Computed values

Compound  Symmetry  System  Functional  Remark  Result  experiment
S  P3_221  -  LDA  doubtful: it relaxed to a cell whose proportions differ from the given one's by over 8%  second-order elastic constant C33 142.2 GPa; second-order elastic constant C44 27.34 GPa; νH 0.272; polycrystalline longitudinal sound velocity 4.135 km s⁻¹; isotropic aggregate VS 2.313 km s⁻¹; Debye temperature ΘD from the average sound velocity 279.0 K  S (Fddd): Debye temperature = 174 K (calorimetric, from T-cubed law below 20 K); S (amorphous, glassy): Poisson's ratio = 0.379 (273 K)
ScGe2SbTe5  P3m1  -  rVV10  -  second-order elastic constant C33 66.03 GPa; second-order elastic constant C44 25.90 GPa; direction-averaged hole mass mh (harmonic mean) 0.164 m_0  -
wurtzite AlSb  P6_3mc  -  PBE  -  second-order elastic constant C33 104.5 GPa; second-order elastic constant C44 22.95 GPa  -
wurtzite BP  -  -  PW91  -  second-order elastic constant C33 434.0 GPa; second-order elastic constant C44 129.1 GPa  -
tetragonal BiOBr  P4/nmm  -  LDA  -  second-order elastic constant C33 40.24 GPa; second-order elastic constant C44 24.88 GPa; νH 0.256  -
CuAu-type InGaP2  -  -  r²SCAN  -  second-order elastic constant C33 118.5 GPa; second-order elastic constant C44 56.62 GPa; νH 0.262; estimated Vickers hardness (empirical correlation) 6.586 GPa; polycrystalline longitudinal sound velocity 5.500 km s⁻¹; isotropic aggregate VS 3.122 km s⁻¹  -
Cd2SeTe  R3m  -  PBEsol  -  second-order elastic constant C33 70.54 GPa; second-order elastic constant C44 10.60 GPa; νH 0.369; polycrystalline longitudinal sound velocity 3.337 km s⁻¹; isotropic aggregate VS 1.522 km s⁻¹; Debye temperature ΘD from the average sound velocity 161.5 K  -
Ca2ZrSnO6  P4/mmm  -  PBEsol  -  second-order elastic constant C33 330.6 GPa; second-order elastic constant C44 66.69 GPa  -
Mg2SSe  P-4m2  -  r2SCAN+D3(BJ)-ATM  -  second-order elastic constant C33 69.06 GPa; second-order elastic constant C44 28.45 GPa; νH 0.347; polycrystalline longitudinal sound velocity 5.449 km s⁻¹; isotropic aggregate VS 2.635 km s⁻¹; Debye temperature ΘD from the average sound velocity 305.2 K  -
BaK2S2  P-3m1  -  PBE+D3(BJ)  -  second-order elastic constant C33 36.27 GPa; second-order elastic constant C44 17.14 GPa; νH 0.283; polycrystalline longitudinal sound velocity 4.041 km s⁻¹; isotropic aggregate VS 2.225 km s⁻¹; Debye temperature ΘD from the average sound velocity 231.3 K  -
V2MnCoAs2  R3m  -  PBE  -  second-order elastic constant C33 298.4 GPa; second-order elastic constant C44 80.91 GPa  -
KTlCl2  P-3m1  in the KTlBr2 lattice  RPBE  -  second-order elastic constant C33 22.91 GPa; second-order elastic constant C44 2.37 GPa; νH 0.284; polycrystalline longitudinal sound velocity 2.100 km s⁻¹; isotropic aggregate VS 1.154 km s⁻¹; Debye temperature ΘD from the average sound velocity 110.5 K  -
WZ AlAs  -  -  PBEsol  -  second-order elastic constant C33 146.6 GPa; second-order elastic constant C44 30.85 GPa  -
wurtzite AlN  -  -  PBEsol  -  second-order elastic constant C33 355.5 GPa; second-order elastic constant C44 111.7 GPa; νH 0.253; estimated Vickers hardness (empirical correlation) 18.09 GPa; polycrystalline longitudinal sound velocity 10.55 km s⁻¹; isotropic aggregate VS 6.068 km s⁻¹  C33 = 395 GPa (hexagonal, single crystal, 298 K), C44 = 118 GPa (hexagonal, single crystal, 298 K), Poisson's ratio = 0.25 (hexagonal, ceramic), Vickers hardness = 1225 kgf/mm² (298 K), longitudinal speed of sound = 10.45 km/s (ceramic, sintered, 4-6 um grains, 1-2% voids), transverse speed of sound = 6.4 km/s (from the single-crystal elastic constants)
Tl2Te5  I4/m  -  RPBE  -  second-order elastic constant C33 30.23 GPa; second-order elastic constant C44 8.03 GPa; νH 0.166; polycrystalline longitudinal sound velocity 1.922 km s⁻¹; isotropic aggregate VS 1.216 km s⁻¹; Debye temperature ΘD from the average sound velocity 113.5 K  -
Sr2TiNbO6  P4/mmm  -  PBEsol  -  second-order elastic constant C33 360.2 GPa; second-order elastic constant C44 87.18 GPa; νH 0.264; polycrystalline longitudinal sound velocity 7.687 km s⁻¹; isotropic aggregate VS 4.355 km s⁻¹; Debye temperature ΘD from the average sound velocity 622.3 K  -
CdI2  R-3m  -  r2SCAN+rVV10  -  second-order elastic constant C33 22.54 GPa; second-order elastic constant C44 5.79 GPa  -
TaNbRu2  P4/mmm  -  PBEsol  -  second-order elastic constant C33 371.8 GPa; second-order elastic constant C44 76.78 GPa  -
Ti2VTa2C5  R-3m  -  PBEsol  -  second-order elastic constant C33 553.6 GPa; second-order elastic constant C44 236.5 GPa; νH 0.211; polycrystalline longitudinal sound velocity 7.992 km s⁻¹; isotropic aggregate VS 4.836 km s⁻¹; Debye temperature ΘD from the average sound velocity 736.2 K  -
YPd2Si2  I4/mmm  -  PBEsol  -  second-order elastic constant C33 235.4 GPa; second-order elastic constant C44 72.28 GPa; νH 0.321; polycrystalline longitudinal sound velocity 5.583 km s⁻¹; isotropic aggregate VS 2.865 km s⁻¹; Debye temperature ΘD from the average sound velocity 374.3 K  -
SnSi4C5  I-4m2  -  PBE  -  second-order elastic constant C33 332.1 GPa; second-order elastic constant C44 189.7 GPa; νH 0.183; estimated Vickers hardness (empirical correlation) 23.25 GPa; polycrystalline longitudinal sound velocity 9.729 km s⁻¹; isotropic aggregate VS 6.060 km s⁻¹  -
Li2CdSiTe4  I-4  -  PBE+D4  -  second-order elastic constant C33 44.32 GPa; second-order elastic constant C44 18.61 GPa  -
Fe2CoAl  P4/mmm  -  PBE  -  second-order elastic constant C33 250.3 GPa; second-order elastic constant C44 101.4 GPa; largest local spin magnetic moment μ_spin 2.432 Bohr magnetons  -
SnSiGe2  P-4m2  -  r²SCAN  -  second-order elastic constant C33 114.5 GPa; second-order elastic constant C44 56.94 GPa; νH 0.218; estimated Vickers hardness (empirical correlation) 7.099 GPa; polycrystalline longitudinal sound velocity 5.163 km s⁻¹; isotropic aggregate VS 3.100 km s⁻¹  -